[r2SCAN+U] ZnCr2TiO6 (R3): magnetic moment = 0.6 μ_B/atom
[HSE06+D3] UO2I2 (#65): calculated energy band gap = 2.1 eV
[PBE] Ni5Al3Si2 (#123): magnetic moment = 0.0 μ_B/atom
[r2SCAN+U] MnPdF6 (#14): calculated smallest valence-to-conduction band separation at the same k-point = 1.83 eV
[r2SCAN] NaCoCr2O8 (C2/m): heat of formation = -1.8 eV/atom
[vdW-DF-cx] Sm(OH)S·2H2O (#8) (remark: 4f levels left out): calculated smallest valence-to-conduction band separation at the same k-point = 3.41 eV
[PBE] rock-salt BP: bulk modulus = 160 GPa [experimental value: BP (zinc blende, F-43m): bulk modulus = 173 GPa (elastic measurements)]
[r2SCAN] AuBrF (#72): calculated density = 7.19 g cm⁻³, decomposition energy (negative if stable) = 35 meV per atom, atomization energy per atom = 2.48 eV/atom
[HSE06] CsNaIn2Te4 (#125): calculated energy band gap = 1.5 eV
[r2SCAN] Rb2CrSiTe4 (#23): volume = 35 Å3/atom
[r2SCAN+rVV10] BaIn2Sb2 (#194): calculated density = 5.74 g cm⁻³, decomposition energy (negative if stable) = -19 meV per atom, atomization energy per atom = 3.28 eV/atom, electronic DOS g(E_F) = 0.00 per eV per atom
[r2SCAN+U] CoAs2O7 (C2): maximum on-site magnetic moment = 0.95 μ_B, μ_0M = 0.00 T, energy gain of the FM state over the most stable alternative spin configuration = -3 meV per magnetic atom
[rev-vdW-DF2] CuBr (#160): calculated density = 5.35 g cm⁻³, decomposition energy (negative if stable) = 105 meV per atom [experimental value: CuBr (F-43m): density = 5.05 g/cm³]
[HSE06] CaAl2O(BO3)2 (P-6): calculated smallest valence-to-conduction band separation at the same k-point = 6.62 eV
[r2SCAN] SrCo2ThO6 (#1): volume = 11 Å3/atom
[r2SCAN+U] RbFe2F7 (Ima2): volume = 15 Å3/atom